Crystal & Symmetry & Case & Method & Volume [Å³/atom] & lab value \\
\hline
HfSnSSe$_{3}$ & P3m1 & pressurized to 4 GPa & PET-OMat-S+D3(BJ) (machine-learned potential) & 22.1 & - \\
Li7AgO4 & P-43m & - & r²SCAN & 9.3 & - \\
NaCl-type strontium monosulfide & - & - & r²SCAN & 27.6 & volume = 27.26 Å³/atom (diffraction) \\
NbVW & P-3m1 & - & PET-MAD-S 1.6 (machine-learned potential) & 16.0 & - \\
GaB$_{2}$P$_{2}$Sb & P3m1 & pressurized to 20 GPa & SevenNet-l3i5 (machine-learned potential) & 14.3 & - \\
ordered Sn$_{0.2}$Si$_{0.8}$ & I$\bar{4}$m2 & - & PET-OMat-S (machine-learned potential) & 23.1 & - \\
ordered In$_{0.5}$Ga$_{0.5}$S$_{0.25}$Te$_{0.75}$ & P3m1 & -3% (0001) biaxial strain & rVV10 & 30.7 & - \\
SrSbAs & P3m1 & - & optB88-vdW & 30.7 & - \\
CdI2-type silicon(IV) sulfide & - & +2.25% axial strain in the [11$\bar{2}$0] direction & rev-vdW-DF2 & 18.5 & unstrained SiS2 (I-42d): volume = 21.34 Å³/atom (diffraction) \\
Hf$_{3}$Al$_{2}$B$_{4}$ & R32 & -1.6% axial strain in the [1$\bar{1}$00] direction & r²SCAN+SOC & 12.3 & - \\
CaMgLa2 & Pmm2 & - & HSE & 35.4 & - \\
CaZn2PBr3 & Pm & - & r²SCAN & 27.8 & - \\
CaPdPtGe2 & I-4m2 & - & r²SCAN & 18.8 & - \\
HfSnGe$_{2}$O$_{8}$ & Cmm2 & - & GGA-PBEsol & 10.9 & - \\
CsBeBrCl$_{2}$ & Cc & +2.4% axial strain in the [100] direction & GGA-PBEsol & 31.6 & - \\
Zr$_{2}$CP & P4/mmm & - & PET-OMAD-S (machine-learned potential) & 15.4 & - \\